## Y₂CN₂O₂ (space group P6₃/mmc, No. 194)
r2SCAN meta-GGA results
lowest optical phonon at the zone centre (negative if imaginary): 19.42 cm⁻¹
mean electronic relative permittivity: 3.795
long-wavelength refractive index (mean over directions): 1.948
birefringence (extraordinary less ordinary index): 0.285

## LaIrSiN (space group P4/nmm, No. 129)
MACE-MPA-0 (machine-learned potential) results
lowest optical phonon at the zone centre (negative if imaginary): 65.61 cm⁻¹

## CoB₂O₄ (cobalt metaborate) (space group C2/c, No. 15)
r2SCAN meta-GGA results
remark: not the ground state; doubtful: the run may have ended in a false, metastable or unconverged electronic or spin state
lowest optical phonon at the zone centre (negative if imaginary): -1346 cm⁻¹

## MgHg₄S₄Se (space group R3m, No. 160)
PET-OMAD-S (machine-learned potential) results
elastic constant C44: 10.93 GPa
Poisson's ratio (Hill average): 0.392
longitudinal speed of sound in a polycrystal: 3.284 km/s
transverse speed of sound in a polycrystal: 1.386 km/s
elastic Debye temperature: 158.7 K

## Y₃ScAs₃S (space group Amm2, No. 38)
r2SCAN+rVV10 results
density of states within about 0.4 eV of the Fermi level: 0.236 states/eV per atom

## InBSb₂ (space group P-4m2, No. 115), +1.6% uniaxial strain along [001]
GGA-PBEsol results
volume: 25.5 Å³/atom

## KRbLaYTe₄ (space group P2/m, No. 10)
r2SCAN meta-GGA results
hole mass (harmonic mean over directions): 0.448 m_e
highest zone-centre vibration of the computed cell: 163.4 cm⁻¹
energy of mixing from Rb2LaYTe4 and K2LaYTe4 in the P2/m structure: 7.156 meV/atom

## PbCd₃Se₃Te (space group Pmm2, No. 25), +3% biaxial strain in the (010) plane, other dimensions held
MACE-MPA-0+D3(BJ) (machine-learned potential) results
energy relative to the unstrained cell: 14.48 meV/atom
mean in-plane stress, positive in tension: 2.217 GPa

## VMoPd (space group P4/nmm, No. 129)
PET-OMAD-S (machine-learned potential) results
volume: 14.3 Å³/atom

## Mg₂Cd₃Se₃S₂ (space group Cm, No. 8)
r2SCAN meta-GGA results
static dielectric constant: 8.2

## SnGe₃C₂ (space group P3m1, No. 156), at 7.5 GPa
GGA-PBEsol results
volume: 15.8 Å³/atom

## SrCu2SiS3Se (space group P1), +1.6% biaxial strain in the (001) plane, other dimensions held
HSE06 hybrid DFT results
calculated band gap: 2.68 eV

## BaPdAlGa (space group R3m, No. 160), on the lattice of BaPdZnGa
DFT-LDA results
density of states within about 0.2 eV of the Fermi level: 0.730 states/eV per atom
mean Fermi velocity: 3.709 10⁵ m/s

## Pd₃Cu₂Ge (space group Cmmm, No. 65), -3% uniaxial strain along [010], other dimensions held
r2SCAN meta-GGA results
remark: without LO-TO splitting
highest zone-center phonon: 235 cm-1

## hexagonal lanthanum oxide, -1.5% uniaxial strain along [11-20]
r2SCAN meta-GGA results
lowest optical phonon at the zone centre (negative if imaginary): 101.5 cm⁻¹
mean electronic relative permittivity: 4.446
long-wavelength refractive index (mean over directions): 2.109
observed: unstrained La2O3 (P-3m1): electronic permittivity 4 (from refractive index squared), refractive index 2.03 (at 589 nm, only one index listed)

## PoGa₂S₄ (space group I4/m, No. 87)
GGA-PBEsol results
hole mass (harmonic mean over directions): 0.743 m_e
shear modulus (Hill average): 20.60 GPa
Young's modulus (Hill average): 46.65 GPa
elastic constant C11: 51.78 GPa
elastic constant C12: -11.88 GPa
elastic constant C13: 9.30 GPa

## PbMoF6 (space group R-3m), on the lattice of BaMoF6
HSE06 hybrid DFT results
remark: doubtful
calculated band gap: 2.21 eV

## Hf₂MoAg (space group P4/mmm, No. 123)
SCAN results
formation energy: -0.15 eV/atom

## Cu₂InGaS₄ (space group I-4, No. 82), -0.75% uniaxial strain along [110]
DD-RSH-CAM results
calculated band gap: 2.24 eV

## Ba₂YAg₅S₆ (space group C2/m, No. 12), +1% biaxial strain in the (010) plane
GGA-PBEsol results
calculated band gap: 1.07 eV

## SrLaIr₂P₂ (space group P-3m1, No. 164)
GGA-PBEsol results
formation energy: -1.00 eV/atom

## 27R-silicon carbide, +2% uniaxial strain along [0001]
r2SCAN meta-GGA results
calculated smallest direct gap: 3.587 eV
observed: unstrained SiC (3C, F-43m): smallest direct gap 6.0 eV (298 K)

## ε1-Cu3Ge (space group Pmmn), -0.75% biaxial strain in the (001) plane
r2SCAN meta-GGA results
lattice constant a: 4.147 Å
lattice constant b: 5.202 Å
lattice constant c: 4.563 Å
density: 8.883 g/cm³
mean distance to the nearest neighbour: 2.558 Å
shortest distance from Ge to its first shell of neighbours: 2.554 Å
observed: Cu3Ge (Pmmn): a = 4.2 Å (on the paper's own axes)

## Mo₃Ir (space group Pm-3n, No. 223), at 2.5 GPa
AM05 results
density of states within about 0.2 eV of the Fermi level: 1.082 states/eV per atom